{"compound": "chalcopyrite BeGeN2", "method": "GGA-PBEsol", "elastic modulus C13 [GPa]": 140.0, "elastic modulus C33 [GPa]": 343.6, "elastic modulus C44 [GPa]": 196.6, "Poisson's ratio from the Hill-averaged bulk and shear moduli": 0.210, "polycrystalline longitudinal sound velocity [km/s]": 8.951, "transverse elastic wave velocity in the polycrystal [km/s]": 5.422}
{"compound": "BaMgF2", "space_group": "R-3m, no. 166", "method": "r²SCAN", "volume per atom [A^3/atom]": 23.4}
{"compound": "AgCu", "space_group": "P4/mmm, no. 123", "method": "GGA-PBEsol", "volume per atom [A^3/atom]": 14.1}
{"compound": "Ca2FeWO6", "space_group": "Fm-3m, no. 225", "method": "PBEsol+DMFT", "calculated band-gap energy [eV]": 0.00}
{"compound": "PdCo3GeSi3", "space_group": "R3, no. 146", "method": "GGA-PBEsol", "volume per atom [A^3/atom]": 11.7}
{"compound": "Mg2PtCu", "space_group": "Cmmm, no. 65", "system": "in the Mg2PtPd lattice", "method": "TM", "remark": "doubtful", "Fermi velocity averaged over the Fermi surface [10⁵ m/s]": 8.244}
{"compound": "LaAg2Al2", "space_group": "I4/mmm, no. 139", "system": "under an applied pressure of 3 GPa", "method": "GGA-PBEsol", "volume per atom [A^3/atom]": 20.2}
{"compound": "orthorhombic ZnSiN2", "space_group": "Pna21, no. 33", "system": "(001) biaxial strain, ε = -1%", "method": "r²SCAN", "remark": "without LO-TO splitting", "highest-frequency Γ mode without LO–TO splitting [cm⁻¹]": 956}
{"compound": "MgCd2ZnS4", "space_group": "R3m, no. 160", "method": "HSE03", "K_0 [GPa]": 61}
{"compound": "RuSn", "space_group": "P63/mmc", "method": "r²SCAN", "lowest Γ-point phonon frequency excluding acoustic modes (imaginary reported as negative) [cm⁻¹]": 116.3}
{"compound": "Pb6CdSTe6", "space_group": "R3m, no. 160", "system": "(0001) biaxial strain, ε = +1.5%", "method": "r²SCAN", "lowest Γ-point phonon frequency excluding acoustic modes (imaginary reported as negative) [cm⁻¹]": -27.78}
{"compound": "cubic perovskite CsYbCl3", "system": "uniaxially strained by +2.4% along [110]", "method": "r²SCAN", "E_strain [meV per atom]": 1.942, "applied uniaxial stress (σ > 0 for tension) [GPa]": 0.815}
{"compound": "ScIn2AlN4", "space_group": "R-3m, no. 166", "method": "r²SCAN", "conduction-band effective mass [m0]": 0.56}
{"compound": "ordered Zn0.5Hg0.5Se", "space_group": "Cm, no. 8", "method": "Stillinger-Weber (force field)", "volume per atom [A^3/atom]": 25.3}
{"compound": "LaZr3N4", "space_group": "Cmmm, no. 65", "method": "rMS-RPBEl", "remark": "doubtful: it includes the strain energy of another functional's geometry", "formation energy from the elements [eV atom⁻¹]": -1.47}
{"compound": "Zr3NbGa2N2", "space_group": "P3m1, no. 156", "system": "in the Ti3NbGa2N2 lattice", "method": "r²SCAN+SOC", "calculated band-gap energy [eV]": 0.00}
{"compound": "Nb5Mo3", "space_group": "P4/mmm, no. 123", "system": "(100) biaxial strain, ε = +2%", "method": "WC", "density of states within about 0.2 eV of the Fermi energy [states/eV per atom]": 0.836}
{"compound": "Ru2NiAl3", "space_group": "P-3m1, no. 164", "method": "WC+SOC", "density of states within about 0.2 eV of the Fermi energy [states/eV per atom]": 0.235}
{"compound": "SnGeSeTe", "space_group": "R3m, no. 160", "system": "(0001)-plane biaxial strain: +3%, cell clamped out of plane", "method": "HSE", "calculated E_g (direct) [eV]": 0.888}
{"compound": "ordered CdS0.75Se0.25", "space_group": "I4/mmm, no. 139", "method": "PET-MAD-S 1.6 (machine-learned potential)", "formation energy from the elements [eV atom⁻¹]": -0.72}
{"compound": "Au2InZn3", "space_group": "P-4m2, no. 115", "method": "r²SCAN", "Drude ħω_p (rms average over x, y and z) [eV]": 8.052, "in-plane Drude plasma frequency [eV]": 8.280, "c-axis unscreened plasma energy [eV]": 7.574, "(ρλ)_avg over directions [10⁻¹⁶ Ω m²]": 9.504, "ρλ perpendicular to the c-axis [10⁻¹⁶ Ω m²]": 9.097, "product of resistivity and electron mean free path along the c direction [10⁻¹⁶ Ω m²]": 10.44}
{"compound": "InGa3SbAs3", "space_group": "Amm2, no. 38", "method": "SevenNet-0 (machine-learned potential)", "volume per atom [A^3/atom]": 26.7}
{"compound": "Be2Mg2Se3S", "space_group": "Cm, no. 8", "method": "r²SCAN", "static dielectric constant": 7.7}
{"compound": "AgSnGaF6", "space_group": "P3, no. 143", "system": "(0001) biaxial strain, ε = -3%", "method": "GGA-PBEsol", "lowest Γ-point phonon frequency excluding acoustic modes (imaginary reported as negative) [cm⁻¹]": 71.22, "relative permittivity ε_r (electronic contribution, averaged over directions)": 3.280, "orientationally averaged refractive index in the long-wavelength limit": 1.811, "optical anisotropy Δn (n_e − n_o)": -0.097}
{"compound": "ScPd2In2", "space_group": "P-3m1, no. 164", "method": "r²SCAN", "lattice parameter a [Å]": 4.579, "unit-cell parameter c [Å]": 5.481, "density [g/cm³]": 8.134, "avg. NN distance r_NN [Å]": 2.731}
{"compound": "Rb2HOCl", "space_group": "P21/m, no. 11", "method": "GGA-PBEsol", "volume per atom [A^3/atom]": 23.5}
{"compound": "CdZn3Te4", "space_group": "Pm", "method": "HSE", "calculated E_g (direct) [eV]": 1.939}
{"compound": "Ta7Pt", "space_group": "I4/mmm", "system": "-1.5% uniaxial strain along [100]", "method": "EAM (force field)", "E_strain [meV per atom]": 2.248, "applied uniaxial stress (σ > 0 for tension) [GPa]": -2.650}
{"compound": "ScGaAl2N4", "space_group": "Pmm2, no. 25", "method": "GGA-PBEsol", "remark": "without LO-TO splitting", "highest-frequency Γ mode without LO–TO splitting [cm⁻¹]": 697}
{"compound": "PbZrO3", "space_group": "Imma", "measured": "PbZrO3 (Pbam): volume = 14.25 Å³/atom (300 K, diffraction)", "method": "HSE", "volume per atom [A^3/atom]": 14.1}
{"compound": "Al3P2Sb", "space_group": "P-4m2", "method": "r²SCAN", "remark": "without LO-TO splitting", "highest-frequency Γ mode without LO–TO splitting [cm⁻¹]": 446}
{"compound": "CaPb2MoO6", "space_group": "C2/m, no. 12", "method": "HSE", "formation energy from the elements [eV atom⁻¹]": -1.83}